| Compound | Space group | Case | lab value | Functional | Remark | Result |
|---|---|---|---|---|---|---|
| Ti2FeCo | P4/mmm | - | - | LDA | - | magnetization M 0.0 μB per atom |
| SrAgAsS4 | I-4 | - | - | SevenNet-0 (machine-learned potential) | without LO-TO splitting | highest-frequency Γ mode without LO–TO splitting 377 cm^-1 |
| Nb-Mn-Fe-Al compound Nb2Mn2FeAl | #63 | - | - | PET-OMat-S (machine-learned potential) | - | atomic volume 14 Å³/atom |
| CoFe3N4 (cobalt iron nitride) | #38 | - | - | vdW-DF2 | - | D(E) averaged from about 0.4 eV below to about 0.4 eV above EF 0.616 states/eV per atom |
| Ni7Ge (nickel germanide) | #187 | - | - | r2SCAN | doubtful | ΔHf -0.1 eV/atom |
| MgHgZn2Te4 | Amm2 | +1% biaxial strain in the (010) plane | - | r2SCAN | - | calculated smallest direct gap 0.876 eV |
| Al3Ga4P6As | #160 | - | - | evGW0@r2SCAN | - | calculated smallest direct gap 2.522 eV |
| ScRh2PtB (scandium rhodium platinum boride) | #123 | - | - | RPA@r2SCAN | doubtful: it includes the strain energy of another functional's geometry | ΔHf -0.8 eV/atom |
| C5H3I2N | Fmm2 | at 3 GPa | - | HSE06+D3 | - | calculated band gap 3.6 eV |
| CaMg5Se6 (calcium magnesium selenide) | #12 | - | - | WC | - | hole effective mass mh* harmonically averaged over directions 0.354 m_e |
| CaF2-type nickel disilicide | - | (001) biaxial strain, ε = -1.5% | - | GFN1-xTB (tight binding) | - | lowest Γ-point phonon frequency excluding acoustic modes (imaginary reported as negative) 150.8 cm^-1 |
| Ba2Pd2SeS3 | #5 | - | - | rSCAN | doubtful: it includes the strain energy of another functional's geometry | energy relative to the Pm ordering -1.823 meV atom⁻¹ |
| copper zinc germanium selenide (Cu2ZnGeSe4) | #31 | (100) biaxial strain, ε = +0.8% | - | r2SCAN | - | maximum first-shell Cu–neighbour separation r_max 2.431 Å; perpendicular strain ε⊥ along the (100) normal -0.686 % |
| InY2Al4N7 | R3m | - | - | PBEsol | - | atomic volume 13 Å³/atom |
| BaFePtP2 (barium iron platinum phosphide) | #22 | uniaxial strain ε = -1.5% along [110] | - | HSE06 | - | atomic volume 20 Å³/atom |
| La2MoO6 (lanthanum molybdenum oxide) | #121 | under 6 GPa pressure | La2MoO6 (I-42m) at ambient pressure: volume = 14.85 Å³/atom (diffraction) | PET-OMAD-S (machine-learned potential) | - | atomic volume 16 Å³/atom |